Simulation summary

* ordered Hf0.5Ti0.5O2 (100) [P-421m, tetragonal], 7.1 Å thin film: DFT (PBEsol) electron affinity (EA) 4.95 eV
* MnLiO2 [P2/c, monoclinic], neutral native Li interstitial (Li(i)), simulation box of 32 atoms: DFT (PBE) (remark: doubtful) M_tot per cell 0.080 Bohr magnetons, largest on-site spin moment 3.692 Bohr magnetons
* SnMoS4 [Cm]: PBE+D3(BJ) ΔE_f -0.47 eV per atom
* SnAgNi2 (110) [Fm-3m, cubic], 6.5 Å thin film: BLYP D(E) averaged from about 0.2 eV below to about 0.2 eV above E_F 0.736 states/eV per atom
* In2AuAgO4 [P-6m2, hexagonal]: MACE-MPA-0 (machine-learned potential) volume 15.6 Å3/atom
* ordered MoS0.75Se1.25 [P3m1, trigonal], neutral S-site vacancy (V(S)) (site 3 of 3), simulation box of 36 atoms: HSEsol (remark: doubtful) theoretical largest energy gap near the Fermi level 0.243 eV
* ordered Ge0.8Si0.2 (100) [C2/m, monoclinic], 11.4-Å-thick slab passivated with hydrogen: DFT (LDA) theoretical energy band gap 0.93 eV; vs measured: bulk Ge0.8Si0.2 (diamond, random alloy, Fd-3m): band gap = 0.85 eV (300 K)
* WB [C2/c, monoclinic]: DFT (r2SCAN) D(E) averaged from about 0.4 eV below to about 0.4 eV above E_F 0.287 states/eV per atom
* TaSiC2 (11-20) [P3m1, trigonal], 4.8 Å thin film: DFT (PBE) D(E) averaged from about 0.2 eV below to about 0.2 eV above E_F 0.313 states/eV per atom
* IrTiSi2 (001) [P21/m, monoclinic], 12.0 Å thin film: DFT (r2SCAN) surface energy 1.88 J m-2
* Al2SeS [R3m]: DFT (LDA) volume 22.3 Å3/atom
* HgP4 (010) [P21/c, monoclinic], 15.6 Å thin film: DFT (r2SCAN) electron affinity (EA) 4.43 eV
* CuLaSbO [P4/nmm, tetragonal]: revPBE ΔE_f -1.59 eV per atom
* CdHgSTe [Pmm2], Au substituting for Cd, under +2% of biaxial strain in the (001) plane ({001} on the underlying tetragonal axes), 12.5% Au: DFT (PBE) (remark: doubtful: the moment doesn't fit the electron count, so bands are partly filled on this k-mesh) M_tot per cell 0.700 Bohr magnetons, largest on-site spin moment 0.093 Bohr magnetons
* ZnMg5O6 (100) [C2/m, monoclinic], 4.5 Å thin film: DFT (PBE) average nearest-neighbor distance 2.084 Å, film thickness measured between the outermost atomic centers 3.003 Å, smallest interatomic separation 2.055 Å
* AlGaO3 [Cm, monoclinic], O-site N (N(O)) (next to 3 Ga), 16.7% N-doped: DFT (PBEsol) M_tot per cell 1 Bohr magnetons, largest on-site spin moment 0.584 Bohr magnetons